Computed values

formula; symmetry; case; theory; calculated E_g [eV]; measured
LaIrPdSb2; P4/nmm; -; LDA; 0.00; -
C8H5NiS5; P21; at 6 GPa; PBEsol; 0.00; -
CsRb2Au3Sb2; R-3m; on the lattice of CsK2Au3Sb2; HSE06; 1.57; -
YAuSi; P63/mmc; -; HSE06; 0.00; -
AlB5N5P; P-6m2; -; r2SCAN0; 1.67; -
simple cubic elemental bismuth; -; -; LDA (VWN); 0.00; Bi (phase not stated): band gap 0.8 eV (monolayer, planar honeycomb bonded to SiC(0001), topologically nontrivial gap)
ZnGaAlS4; I-4; at 2 GPa; HSE06@PBE; 4.15; -
TiCoBi; F-43m; -; PBEsol; 0.93; -
WPd3; P4/mmm; -; HSE06; 0.00; -
thortveitite-type lutetium disilicate; -; +3.38% shear strain between [001] and [010]; optB86b-vdW; 4.68; unstrained Lu2Si2O7 (C2/m): optical gap 7.15 eV (10 K, exciton peak in synchrotron VUV luminescence excitation)
Ge4Se3Te; Pm; -1.6% uniaxial strain along [010]; HSE06; 1.01; -
Mg3SnPb2As3Sb3; Cm; on the lattice of Cd3SnPb2As3Sb3; r²SCAN; 0.00; -